Calculated properties

dicalcium silicide [P6$_{3}$/mmc]; r²SCAN (remark: doubtful: it includes the strain energy of another functional's geometry); ΔH$_{f}$ -0.48 eV/atom [experiment: Ca2Si (Pnma): formation enthalpy -168 kJ/mol (powder, 298 K, Knudsen effusion mass spectrometry and microbalance)]
LiBaLaTeO$_{6}$ [F$\bar{4}$3m]; SevenNet-l3i5 (machine-learned potential); ΔH$_{f}$ -2.26 eV/atom
Li$_{2}$TaNbO$_{6}$ [C2]; r²SCAN (remark: doubtful: it includes the strain energy of another functional's geometry); ΔH$_{f}$ -2.85 eV/atom
HfNb$_{2}$N$_{3}$ [P$\bar{3}$m1]; GGA-PBEsol; ΔH$_{f}$ -1.48 eV/atom
LuFe4P12 [Im-3]; GGA-PBE (remark: doubtful: it includes the strain energy of another functional's geometry); ΔH$_{f}$ -0.54 eV/atom
Ti$_{2}$N$_{2}$O [Cmc2$_{1}$]; SevenNet-0+D3(BJ) (machine-learned potential); ΔH$_{f}$ -1.81 eV/atom
ZrWGe [P3m1]; GGA-PBE; ΔH$_{f}$ 0.12 eV/atom
HfSnO4 [P21212]; GGA-PBEsol; ΔH$_{f}$ -2.69 eV/atom